DFT results

Within TPSS, BaCa3O4 (Cmmm) is found to have an atomic volume of 15.9 Å3/atom.
Within GGA-PBEsol, Cd2Pb2SeTe3 (R3m) (on the lattice of Cd2Hg2SeTe3) (remark: without LO-TO splitting) is found to have a top zone-centre optical mode of 203 1/cm.
Within TASK, Cd2Si2P3As (C2) is found to have a reciprocal of the direction-averaged inverse hole effective mass of 0.289 m_0.
Within HSE06 hybrid DFT, InRbO$_2$ (R3m) is found to have an atomic volume of 15.6 Å3/atom.
Within SevenNet-0 (machine-learned potential), Ag$_2$SiSe$_3$ (P2$_1$/c) (remark: without LO-TO splitting) is found to have a top zone-centre optical mode of 420 1/cm.
monoclinic TaBiBa$_2$O$_6$ was studied in PET-OMat-S (machine-learned potential), where its atomic volume equals 16.2 Å3/atom.
Within r²SCAN+rVV10, Bi$_2$BaTe$_4$ (R$\bar{3}$m) is found to have a theoretical density of 6.808 g cm⁻³, an average nearest-neighbour interatomic distance of 3.195 Å, a unit-cell edge length a of 4.538 Å, a lattice constant c of 43.72 Å and an average distance from the Te site to its first coordination shell of 3.270 Å.
Rb2CaMgBi2 (P-4m2) was studied in r2SCAN meta-GGA, where its atomic volume equals 39.3 Å3/atom.
Within r²SCAN+D3(BJ)+SOC, 1T-VTe2 (P-3m1) (-4.5% biaxial strain in the (0001) plane, other dimensions held) is found to have a mean density of states in a window of roughly ±0.2 eV centred on E$_F$ of 0.631 states/eV per atom, a maximum site-projected spin moment of 1.485 μB and a maximum absolute local orbital moment of 0.029 μB.
Within r2SCAN meta-GGA, Cu7Si (Fm-3m) is found to have a unit-cell edge length a of 7.168 Å, a theoretical density of 8.528 g cm⁻³ and an average nearest-neighbour interatomic distance of 2.534 Å.
Within HSE06 hybrid DFT, Pt$_4$La$_4$SbAs$_3$ (Imm2) is found to have a calculated E$_g$ of 0.00 eV.
Experiment gives ZnAu3 (Cmce) a volume of 16.26 Å³/atom (diffraction). ZnAu$_3$ (P4/mmm) was studied in r²SCAN+SOC, where its atomic volume equals 16.4 Å3/atom.